With HSEsol, we obtain for Cs2SbIBr6 (Fm-3m) a volume of 40.6 Å³ per atom.
With r2SCAN0, we obtain for MgBeF4 (Cmcm) a volume of 11.1 Å³ per atom.
Calculations on ordered W$_{0.5}$Mo$_{0.5}$Ru (Pmm2) with r2SCAN meta-GGA yield a volume of 14.6 Å³ per atom.
With r2SCAN0, we obtain for Rb$_2$NaBF$_6$ (Fm$\bar{3}$m) a volume of 12.7 Å³ per atom.
With DFT (PBE), we obtain for LiFeAs (P4/nmm) a volume of 14.8 Å³ per atom. Experimentally, it has a volume of 14.94 Å³/atom (100 K, diffraction).
Calculations on Y5Pb3 (P63/mcm) with r2SCAN meta-GGA yield a volume of 29.4 Å³ per atom.
Calculations on SrPbSb$_2$ (P4/mmm) with optB86b-vdW yield a volume of 29.8 Å³ per atom.
With r2SCAN meta-GGA, we obtain for BaSrMgWO$_6$ (F$\bar{4}$3m) a volume of 12.9 Å³ per atom.
Calculations on Gd2YbMg2 (I4/mmm) with DFT (PBE) yield a volume of 29.5 Å³ per atom.
Calculations on RbInSe$_2$ (C2/c) with r2SCAN+rVV10 yield a volume of 33.1 Å³ per atom. Measurements on RbInSe2 (C2/c) find a volume of 32.77 Å³/atom (diffraction).
With r2SCAN+rVV10, we obtain for BeSbF$_5$ (P4/n) a volume of 14.4 Å³ per atom.
With r2SCAN meta-GGA, we obtain for RbPt$_4$P (P$\bar{1}$) (without spin polarization) a volume of 27.0 Å³ per atom.
Calculations on chalcopyrite AgInTe$_2$ with r2SCAN+rVV10 yield a volume of 33.4 Å³ per atom. Measurements on AgInTe2 (I-42d) find a volume of 33.02 Å³/atom (diffraction).
With r2SCAN meta-GGA, we obtain for CsMg(N$_3$)$_3$ (R$\bar{3}$m) a volume of 18.0 Å³ per atom.
Calculations on Cu$_2$NiO$_3$ (C2/m) with r2SCAN meta-GGA yield a volume of 9.6 Å³ per atom.
Calculations on Ca$_6$MgCu$_2$ (Immm) with r2SCAN meta-GGA yield a volume of 31.2 Å³ per atom.